First-principles data

Within LDA, palladium diselenide (PdSe2) (P21/c) (-2% biaxial strain in the (001) plane) is found to have a V/N of 19.5 A^3/atom. In experiments on unstrained PdSe2 (Pbca), the volume is 21.20 Å³/atom (diffraction).

molybdenum mononitride (MoN) (P63/mmc) (+1.5% uniaxial strain along [0001]) was studied in PET-MAD-S 1.6 (machine-learned potential), where its V/N equals 10.1 A^3/atom. When unstrained MoN (P63mc) is measured, the volume is 10.01 Å³/atom (diffraction).

MnRh2Si (Fm-3m) was studied in PBEsol, where its V/N equals 12.9 A^3/atom.

Within PET-OMat-S (machine-learned potential), gallia (Ga2O3) (C2/m) is found to have a V/N of 11.5 A^3/atom.

Within TM, InLaSeS (Pm) is found to have a V/N of 24.9 A^3/atom.

Within HSE06, AlB2-type Ga2Ba is found to have a V/N of 29.3 A^3/atom.

CrGe2 (Fmmm) was studied in LDA, where its V/N equals 13.0 A^3/atom.

Within r²SCAN, Al7MgBa2 (P-4m2) is found to have a V/N of 24.4 A^3/atom.

Within MS1, Al2Ga2PAs3 (Fmm2) is found to have a V/N of 22.5 A^3/atom.

Within optPBE-vdW, SnV4Zr4Ge3 (I4mm) is found to have a V/N of 17.8 A^3/atom.

Sn3SeS5 (P3m1) (-0.75% biaxial strain in the (0001) plane) was studied in HSE06+D3(BJ), where its V/N equals 22.0 A^3/atom.

Within LDA, Rh3Cu (P4/mmm) is found to have a V/N of 12.8 A^3/atom.

Within r2SCAN+rVV10, Fe3Se (Cmcm) is found to have a V/N of 13.9 A^3/atom.

Pd3Ca2Ge (R-3m) was studied in r²SCAN, where its V/N equals 18.7 A^3/atom.

Within r2SCAN+D3(BJ), Pd2LaCaAs2 (P-3m1) is found to have a V/N of 21.4 A^3/atom.

tellurium disulfide (TeS2) (C2) (at 1 GPa) was studied in rev-vdW-DF2, where its V/N equals 24.4 A^3/atom.